Computed values

Crystal, Symmetry, Case, Functional, Remark, Result, experimental value
1T-iridium ditelluride, -, -, LDA, -, volume 23.5 Å³/atom, "IrTe2 (C2): volume = 23.77 Å³/atom (100 K, diffraction)"
RuRhNi, P3m1, -, PET-OMat-S (machine-learned potential), -, energy of formation 0.09 eV/atom, -
YTiCoNi, Pmc2_1, -, PW91, -, density of states within about 0.2 eV of the Fermi level 0.933 states/eV per atom, -
FeSi-type RuSi, P213, -, PBEsol0, "doubtful: the step to a band edge, which was taken from another method's bands, may not hold here", computed band gap 1.35 eV, band gap = 0.31 eV (activated resistivity)
Zn6GaAl3O12, Cm, "(001) biaxial strain, ε∥ = +2%, ε⊥ = 0", SevenNet-l3i5 (machine-learned potential), -, "energy relative to the unstrained cell 9.730 meV/atom; mean in-plane stress, positive in tension 6.738 GPa", -
BaFe2HfO6, R3, +1% biaxial strain in the (10-10) plane, SevenNet-l3i5 (machine-learned potential), -, "energy relative to the unstrained cell 1.457 meV/atom; mean in-plane stress, positive in tension 1.709 GPa", -
Sr2BiNbO6, P4/mmm, -, LDA, -, density of states within about 0.2 eV of the Fermi level 0.128 states/eV per atom, -
TaVS5, Cmmm, -, r2SCAN, -, energy of formation -0.52 eV/atom, -